DFT results

Mg5S3Se2 (R3m), (11-20) surface, 4.1 Å film by DFT-HSE06 → calculated lowest direct bandgap 3.923 eV
BaClBr (P4/nmm, no. 129) by rev-vdW-DF2 (remark: doubtful: it includes the strain energy of another functional's geometry) → ΔE_f -2.66 eV per atom
BiSbTe3, sheet by DFT-PBE → CBM depth below vacuum 4.47 eV
ZnSiCS (R3m, no. 160), 2D sheet, 5 layers by PBE+D4 (remark: doubtful) → work function 3.77 eV
MgPbO2 (P4mm, no. 99), 2D sheet, 1 layer by r²SCAN+rVV10 (remark: doubtful) → VBM depth below vacuum 4.35 eV
B6Sb5N (P31m), Si substituting for B (site 3 of 3), 1 in 18 by DFT-PBE → calculated ε(lowest unoccupied) − ε(highest occupied) 0.000 eV
Nb3RuN4 (P3m1, no. 156), under -0.75% of biaxial strain in the (0001) plane by DFT-PBEsol → a 3.082 Å, lattice constant c 10.13 Å
WSSe (P-3m1, no. 164), 2D sheet, 1 layer by PBE0@PBE → calculated lowest direct bandgap 2.986 eV; vs observed: WSSe (alloy, P63/mmc): optical gap 1.77 eV (1 layer, micro-photoluminescence peak)
RuNi2Si6(110) surface (Immm, no. 71), 6.3 Å film by DFT-PBE → calculated energy gap 0.00 eV
potassium monofluorophosphate (Pnma, no. 62) by HSE06@PBE → calculated energy gap 6.47 eV
PtPdGe2 (P2_1, no. 4) by DFT-PBEsol → a 5.054 Å, b 4.879 Å, lattice constant c 5.143 Å
Li4Zn4AsP3 (P-43m, no. 215) by DFT-HSE06 (remark: doubtful: it includes the strain energy of another functional's geometry) → mixing energy relative to LiZnP and LiZnAs in the F-43m structure 3.400 meV/atom
Ti2Cu (I4/mmm) by MACE-MPA-0 (machine-learned potential) → volume 15.3 Å³ per atom
cuprous aluminum tetrachloride (P-42c, no. 112), mercury dopant on an aluminum site (HgAl), 1 in 4 by DFT-PBEsol → lattice constant c 9.640 Å, average distance from the dopant site to its 4 nearest neighbors 2.499 Å, relative change in mean atomic volume 4.601 %
SnGeO4 (Cmmm) by DFT-PBE (remark: doubtful: it includes the strain energy of another functional's geometry) → ΔE_f -1.57 eV per atom
Li2TaNbO6 (Amm2, no. 38) by DFT-PBE → min. optical phonon freq. at Γ (imag. as negative) 73.85 cm-1, direction-averaged optical dielectric constant 3.299, polarization-averaged long-wavelength refractive index 1.816
LaNiBP (P4/nmm, no. 129) by optB86b-vdW → density of states within about 0.2 eV of the Fermi energy 0.335 states/eV per atom
Cu2Sb-type manganese aluminum germanide by DFT-r2SCAN → density of states within about 0.4 eV of the Fermi energy 0.355 states/eV per atom, DOS spin polarization near E_F 26.45 %, max. atomic spin moment m_s 2.410 μB; vs observed: ordered moment 1.7 μB (Cu2Sb type, for Mn, M(I) site)
4H hexagonal silver(0001) surface, 16.9 Å film by SCC-DFTB (tight binding) → surface formation energy 1.06 J/m²; vs observed: Ag (Fm-3m): mean surface energy 1.13 J/m² (solid-vapor)
RuCuAl12 (Amm2) by r²SCAN+D3(BJ)-ATM → density of states within about 0.4 eV of the Fermi energy 0.388 states/eV per atom
tin dioxide(0001) surface (P3_121, no. 152), 10.6 Å film by DFT-r2SCAN → VBM depth below vacuum 7.67 eV; vs observed: SnO2 (P42/mnm): ionisation energy 8.6 eV
Al12As9SbP2 (Pm, no. 6), neutral arsenic vacancy (VAs) (site 1 of 6), 24-atom cell by DFT-PBEsol (remark: doubtful: the moment doesn't fit the electron count, so bands are partly filled on this k-mesh) → total magnetization of the cell 0.803 μB, max. atomic spin moment m_s 0.069 μB
CoPtNiAl3 (C2/m, no. 12), palladium dopant on a platinum site (PdPt), 1 in 4 by DFT-r2SCAN → density of states within about 0.4 eV of the Fermi energy 0.302 states/eV per atom, DOS spin polarization near E_F -16.77 %, max. atomic spin moment m_s 1.338 μB
MnCoGa2 (I4/mmm, no. 139), neutral gallium on the manganese site (GaMn), 32-atom cell, from the pure elements by DFT-PBEsol → E_f 0.70 eV
InAg3 (I4/mmm, no. 139) by DFT-PBE → density of states within about 0.4 eV of the Fermi energy 0.310 states/eV per atom, ΔE_mix vs. I4/mmm In and I4/mmm Ag -40.37 meV/atom
Sn2PtS4Se2 (P3m1), Bi substituting for Se (next to 3 Pt), 1 in 8 by HSE03 (remark: doubtful: the step to a band edge, which was taken from another method's bands, may not hold here) → calculated ε(lowest unoccupied) − ε(highest occupied) 0.000 eV
nickel subsulfide, (10-11)-oriented film, about 8 Å thick by DFT-r2SCAN → density of states within about 0.2 eV of the Fermi energy 0.580 states/eV per atom
Ti2CuAl3 (Cm) by DFT-r2SCAN → density of states within about 0.4 eV of the Fermi energy 0.654 states/eV per atom
hexagonal lanthanum oxysulfide(11-20) surface (P-3m1, no. 164), 10.2 Å film by PBE+D3 → VBM depth below vacuum 4.02 eV
InGaNAs (P3m1, no. 156) by DFT-PBEsol (remark: without LO-TO splitting) → highest phonon wavenumber at q = 0 (without LO–TO splitting) 478 cm-1
Ruddlesden–Popper Sr2FeO3F, nitrogen dopant on an oxygen site (NO) (next to 1 Fe), 8.33% N by DFT-PBE (remark: doubtful) → density of states within about 0.4 eV of the Fermi energy 0.290 states/eV per atom, DOS spin polarization near E_F -57.40 %
PtNiCu2(010) surface (Cm, no. 8), 7.9 Å film by EAM (force field) → surface formation energy 2.35 J/m²